Computed values

We ran r2SCAN+rVV10 on Ga3InS5 in P1 and found that its magnetic moment per atom is 0.00 Bohr magnetons per atom.

When Ni5Pt3O12 in P1 is calculated with DFT (r2SCAN), the crystallographic density D_x is 9.13 g/cm3, the energy relative to competing phases is 49 meV/atom, the cohesive energy of the solid is 4.59 eV atom⁻¹ and the electronic DOS g(E_F) is 0.12 per eV per atom.

When W8Ta in P-3m1 is calculated with DFT (r2SCAN), the heat of formation is -0.05 eV atom⁻¹.

We ran r2SCAN+U on the (100) surface of V2SiO4 in Fd-3m and found that its energy of adsorption E_ad of H bound to an anion is -0.56 eV.

We ran DFT (r2SCAN) on Cu3Te2 in P2_1/m and found that its shear modulus μ is 15 GPa and its Young modulus is 41 GPa.

We ran HSE06 with spin-orbit coupling on CuAlTe2 in I-42d and found that its calculated band gap E_g is 2.05 eV. In experiments on CuAlTe2 (I-42d), the band gap is 2.06 eV.

We ran r2SCAN+rVV10 on GeO3H2 in P2_1 and found that its crystallographic density D_x is 4.48 g/cm3 and its cohesive energy of the solid is 4.32 eV atom⁻¹.

When Ga5O6N in P6_3mc is calculated with r2SCAN+rVV10, the shear modulus μ is 61 GPa and the Young modulus is 162 GPa.

We ran r2SCAN+rVV10 on Zn2Be8Se7S3 in P2 and found that its crystallographic density D_x is 4.12 g/cm3, its energy relative to competing phases is 29 meV/atom and its cohesive energy of the solid is 4.11 eV atom⁻¹.

When K2CuCrF6 in Fm-3m is calculated with r2SCAN+U, the magnetic moment per atom is 0.00 Bohr magnetons per atom.

We ran DFT (r2SCAN) on Pb7La in Fm-3m and found that its bulk modulus K is 47 GPa.

When CdBeS2 in Pna21 is calculated with hybrid DFT (HSE06), the calculated minimum direct band gap is 3.60 eV, the calculated band gap with SOC is 3.59 eV, the crystallographic density D_x is 4.04 g/cm3 and the energy relative to competing phases is 39 meV/atom.

We ran DFT (r2SCAN) on Ga2Zn2Rh8CsAs3 in P4/mmm and found that its magnetic moment per atom is 0.00 Bohr magnetons per atom.

When Na2SbAsO6 in Imma is calculated with DFT (r2SCAN), the volume per atom is 12.2 Å³/atom.

We ran DFT (r2SCAN) on LiTl8YCu6F24 in Pm-3 and found that its volume per atom is 14.6 Å³/atom.

When MgBaO2 in P3_121 is calculated with derived from HSE06, and from the study of self-trapping (r2SCAN+rVV10, with the carrier's self-interaction removed), with any spin-orbit correction, the calculated band gap (including any spin-orbit correction) minus the self-trapped hole level depth is 3.37 eV.

We ran r2SCAN+rVV10 on MgLiTeBr in Pca2_1 and found that its heat of formation is -1.33 eV atom⁻¹.

We ran hybrid DFT (HSE06) on Ga7P7H3Cl3 in C2/m and found that its calculated band gap E_g is 2.50 eV.

When Sn7Zn16PbO32 in C2/m is calculated with r2SCANh, the volume per atom is 11.6 Å³/atom.

We ran DD-r2SCANH with spin-orbit coupling on Cs2TeBrClF4 in P-1 and found that its DD-r2SCANH minimum direct gap minus fundamental gap is 0.05 eV.

When the (100) surface of PbIn2S4 in Pnma is calculated with r2SCAN+rVV10, the ionization energy is 6.40 eV.

When AlZnLiS3 in Cmc2_1 is calculated with r2SCAN+rVV10, the bulk modulus K is 58 GPa.

We ran DFT (r2SCAN) on TaTi3C4 in C2/m and found that its heat of formation is -0.96 eV atom⁻¹.

We ran optB86b-vdW on PbBi2O4 in Cmcm and found that its calculated offset of the lowest direct gap above the band gap E_g in a free-standing single layer is 0.51 eV, its isolated-layer ionization energy IE (work function if metallic) is 3.99 eV, its vacuum level difference across the freestanding monolayer is 0.00 eV, its calculated bandgap difference ΔE_g (isolated layer minus bulk crystal) is 0.20 eV and its 2D magnetization M_2D of a freestanding layer is 0 μB per nm².